PET-OMAD-S+D3(BJ) (machine-learned potential) gives chalcopyrite MgSiN2 (+1% uniaxial strain along [110]) a minimum optical phonon frequency ω_min at the Γ point (imaginary modes negative) of 286.1 cm^-1.

LAK gives AlMn2As (#4) a net magnetization of 1.28 μB per atom.

GGA-PBE gives PbLi4Se2I2 (#123) (+3.6% uniaxial strain along [100], other dimensions held) an E(ε) − E(0) of 4.307 meV atom⁻¹ and a uniaxial stress (+ tensile, − compressive) of 1.412 GPa.

GGA-PBE gives Al4YN5 (#166) (+2% biaxial strain in the (10-10) plane, other dimensions held) an avg. NN distance rNN of 2.117 angstrom, a minimum first-shell distance around Y of 2.336 angstrom and a first-shell Y bond distance (max.) of 2.341 angstrom.

PBE+D3(BJ) predicts that GaAlP2 (R3m) (+3% biaxial strain in the (11-20) plane) has a directionally averaged hole effective mass (harmonic mean) of 0.256 mₑ.

HSE06@PBE predicts that a two-dimensional (2D) nanosheet of ordered Zn0.5Hg0.5Br2 (+3.6% biaxial strain in its plane) has a theoretical Eg of 3.19 eV.

LDA gives Mn2P2O7 (P21/c) (+1.6% biaxial strain in the (001) plane, other dimensions held) (remark: not the ground state) an avg. NN distance rNN of 1.639 angstrom, a minimum first-shell distance around Mn of 2.095 angstrom and a first-shell Mn bond distance (max.) of 2.279 angstrom.

GGA-PBE predicts that NbAsI (Cm) (-3% uniaxial strain along [100]) has an average volume per atom of 26.3 Å³ per atom.

Tersoff (force field) predicts that SiO2 (#70) (+1.2% uniaxial strain along [001]) has an E(ε) − E(0) of 0.490 meV atom⁻¹ and a uniaxial stress (+ tensile, − compressive) of 0.889 GPa.

GFN1-xTB (tight binding) predicts that a two-dimensional (2D) nanosheet of WNbS4 (+0.8% biaxial strain in its plane) (remark: without LO-TO splitting) has a highest-frequency Γ mode without LO–TO splitting of 404 cm^-1.

PET-OMat-S (machine-learned potential) gives Hg5ZnSSe5 (Pm) (remark: without LO-TO splitting) a highest-frequency Γ mode without LO–TO splitting of 234 cm^-1.

GGA-PBEsol predicts that Ru3FeLa4Si4 (#121) has a mass density of 6.964 g/cm³, an avg. NN distance rNN of 2.594 angstrom, a lattice parameter a of 5.898 angstrom, a unit cell dimension c of 14.08 angstrom and an average of the 4 shortest interatomic distances from the Ru site of 2.406 angstrom.

LDA gives Zr5CN4 (R-3m) a density of states within about 0.2 eV of the Fermi energy of 0.303 states/eV per atom.

SevenNet-0 (machine-learned potential) gives Sn6NiCo2 (#164) an average volume per atom of 20.4 Å³ per atom.

GGA-PBE gives ordered Hf0.2Ti0.8Se2 (#164) (+0.8% biaxial strain in the (0001) plane) (remark: doubtful: the average over energy may be far from the value at the Fermi level itself, and can even change the other way) a density of states within about 0.4 eV of the Fermi energy of 0.287 states/eV per atom.

MACE-MPA-0+D3(BJ) (machine-learned potential) predicts that Al4ZnMgO8 (#216) (+2.4% biaxial strain in the (001) plane) has an average volume per atom of 9.7 Å³ per atom.

GGA-PBEsol predicts that Ru2Co2PdNi3 (Pmm2) has a density of states within about 0.2 eV of the Fermi energy of 1.599 states/eV per atom, a spin polarisation of the electronic states near the Fermi level of -9.50 % and a highest spin moment of any atom of 1.381 Bohr magnetons.

SCAN gives ordered WS0.5Se1.5 (#156) a theoretical Eg of 0.85 eV.

r²SCAN predicts that Hg2MnTe3 (#8) has a net magnetization of 0.00 μB per atom.

GGA-PBEsol predicts that NiSb (F-43m) has an average volume per atom of 22.7 Å³ per atom. Experiment gives NiSb (P63/mmc) a volume of 17.22 Å³/atom (diffraction).

PW91 predicts that CaF2 (#123) has an enthalpy of formation of -3.72 eV per atom. When CaF2 (Fm-3m) is measured, the formation enthalpy is -1220 kJ/mol, or -4.215 eV/atom (298 K).

rev-vdW-DF2 gives FeSe (#194) a net magnetization of 0.98 μB per atom.

GGA-PBEsol gives VLaGe4 (#22) a density of states within about 0.2 eV of the Fermi energy of 0.666 states/eV per atom, a spin polarisation of the electronic states near the Fermi level of -12.01 % and a highest spin moment of any atom of 0.745 Bohr magnetons.

GGA-PBEsol gives AlInS3 (#161) (-2% biaxial strain in the (0001) plane) an average electron effective mass of 0.15 mₑ.